Q: What does AM05 give for GaV2O4 [Fd-3m, #227] (-2% equibiaxial strain in (110))?
A: The calculated energy gap is 0.0 eV.

Task: estimate the GGA-PBEsol result for ordered InP0.5As0.5 [P-4m2, #115] (uniaxially strained by +1% along [001]).
Answer: calculated energy gap 0.0 eV

Task: estimate the GGA-PBE result for NbSbI [P3m1, #156] (using the NbAsI cell parameters).
Answer: calculated energy gap 0.0 eV

Task: estimate the HSE06@PBE result for 4H-SiC.
Answer: calculated energy gap 3.2 eV
When it is measured, the band gap is 3.23 eV (4H, approximate).

Task: estimate the WC result for Ti2CN [Pmm2, #25] (-1.2% equibiaxial strain in (100)).
Answer: calculated energy gap 0.0 eV

Q: What does PBE+SOC give for a free-standing 2D crystal of YCl (ε_biax = +1.2% in plane)?
A: The calculated energy gap is 0.0 eV.

Task: estimate the revPBE result for GaTa3 [Cmmm, #65].
Answer: calculated energy gap 0.0 eV

Q: What does DFT-LDA give for ScBN2 [C2/m, #12] (-1.2% equibiaxial strain in (001))?
A: The calculated energy gap is 0.0 eV.

Q: What does HSE06@PBE give for Ga4InYN6 [Cm, #8] (+2.4% equibiaxial strain in (010))?
A: The calculated energy gap is 2.2 eV.

Task: estimate the PBE0@PBE result for zinc blende GaP [F-43m, #216].
Answer: calculated energy gap 2.9 eV
In experiments on GaP (F-43m), the band gap is 2.25 eV (zincblende, 300 K).

Q: What does HSE06@PBE give for SnSi5C6 [Cm, #8]?
A: The calculated energy gap is 1.8 eV.

Q: What does HSE06@PBE give for tetragonal perovskite TaNaO3?
A: The calculated energy gap is 4.1 eV.
In the lab, TaNaO3 (perovskite) shows a band gap of 4.0 eV (undoped photocatalyst).

Q: What does GGA-PBEsol give for Hf2CN [R-3m, #166]?
A: The calculated energy gap is 0.0 eV.

Task: estimate the PBE0@PBE result for GaAlO3 [R3c] (+2.4% uniaxial strain along [0001], other dimensions held).
Answer: calculated energy gap 6.2 eV
When GaAlO3 (alloy, R-3c) is measured, the band gap is 6.45 eV (film, XPS energy-loss onset).

Q: What does rev-vdW-DF2 give for Zr2Sn3S5Se5 [P3m1]?
A: The calculated energy gap is 0.5 eV.

Q: What does GGA-PBEsol give for ordered Ba0.5Ca0.5Hf0.5Zr0.5O3 [F-43m, #216] (using the SrCaHfZrO6 cell parameters)?
A: The calculated energy gap is 3.4 eV.

Task: estimate the DFT-LDA result for Sn4S7Se [P3m1] (+1.2% biaxial strain in the (0001) plane).
Answer: calculated energy gap 0.7 eV

Q: What does HSE06@PBE give for GeSiN2O [Cm, #8] ((001)-plane biaxial strain: -1.5%, cell clamped out of plane)?
A: The calculated energy gap is 5.4 eV.

Task: estimate the HSE result for Rb2Pd3Se4 [Fddd] (+0.5% uniaxial strain along [010]).
Answer: calculated energy gap 1.7 eV

Q: What does TASK give for ordered Al0.5Ga0.5N [R3m, #160]?
A: The calculated energy gap is 3.8 eV.

Task: estimate the PBE+D3 result for ordered In0.5Ga0.5P0.625As0.375 [Cm, #8] (uniaxially strained by +0.8% along [010]).
Answer: calculated energy gap 0.3 eV

Task: estimate the DFT-LDA result for ordered AlP0.5Sb0.5 [P-4m2, #115].
Answer: calculated energy gap 0.5 eV

Task: estimate the PBE0@PBE result for ordered Cd0.5Zn0.5SnO3 [R3, #146] (+0.5% equibiaxial strain in (0001)).
Answer: calculated energy gap 3.3 eV

Task: estimate the GGA-PBEsol result for PbHfBa2O6 [P4/mmm, #123] (remark: doubtful).
Answer: calculated energy gap 0.5 eV

Task: estimate the HSE result for a free-standing 2D crystal of ScGe2SbS5 (ε_biax = +1% in plane).
Answer: calculated energy gap 1.2 eV

Task: estimate the r²SCAN result for fluorite-type LuH2 [Fm-3m] (-3% biaxial strain in the (001) plane, other dimensions held).
Answer: calculated energy gap 0.0 eV
As measured, unstrained LuH2 (cubic fluorite, Fm-3m) has a band gap of 0 eV (metallic, no gap).

Q: What does GGA-PBE give for ordered Ge0.75Si0.25 [P3m1, #156] (sheared by +1.8% between the [1-100] and [0001] axes)?
A: The calculated energy gap is 0.0 eV.

Task: estimate the LAK result for Ge2Sb2Se5 [Cm] (remark: doubtful: the gap is so narrow that the bands may be crossed or inverted).
Answer: calculated energy gap 0.1 eV

Task: estimate the HSE result for half-Heusler BiNiY [F-43m, #216] (-1.5% equibiaxial strain in (001)).
Answer: calculated energy gap 0.3 eV

Q: What does HSE give for 1T-SnSe2?
A: The calculated energy gap is 1.0 eV.
When it is measured, the band gap is 1.23 eV (piezoreflectance and absorption).

Task: estimate the GGA-PBEsol result for Zn2Mg5O7 [C2/m, #12] (uniaxially strained by +1.5% along [010]).
Answer: calculated energy gap 2.9 eV

Task: estimate the PBE0@PBE result for Si3GeN4SeO [P1] (+0.75% biaxial strain in the (100) plane) (remark: doubtful: the k-points may have missed a band edge, or a crossing of bands).
Answer: calculated energy gap 5.7 eV